zinc-blende AlAs in F-43m
functional: HSE06@PBE
theoretical band gap: 2.10 eV
experiment: band gap 2.17 eV (298 K)

rhombohedral DyAlO$_{3}$ (dysprosium aluminate) in R-3c
functional: PBEsol
theoretical band gap: 0.00 eV

hexagonal-diamond germanium, (10-10) surface, 6.9 Å film, hydrogen-capped
functional: r2SCAN+rVV10
theoretical band gap: 1.15 eV

double perovskite cesium sodium indium chloride, (110) surface, 7.4 Å film
functional: HSE06@PBE
theoretical band gap: 4.63 eV
experiment: bulk Cs2NaInCl6 (Fm-3m): optical gap 4.9 eV (powder, UV-vis absorption)

tetragonal AlTaO$_{4}$ (aluminium tantalate) in I4$_{1}$md
functional: AM05
theoretical band gap: 2.55 eV

spinel cadmium aluminate
functional: LDA
theoretical band gap: 2.91 eV

monoclinic Nb$_{2}$O$_{5}$ (niobium(V) oxide) in P2$_{1}$/m, atomically thin sheet, 2 layers
functional: HSE06@PBE
theoretical band gap: 4.81 eV
experiment: bulk Nb2O5 (amorphous): band gap 3.4 eV

15R-zinc sulphide, (11-20) surface, 7.7 Å film
functional: PBE
theoretical band gap: 2.55 eV
experiment: bulk ZnS (β, zincblende, F-43m): band gap 3.84 eV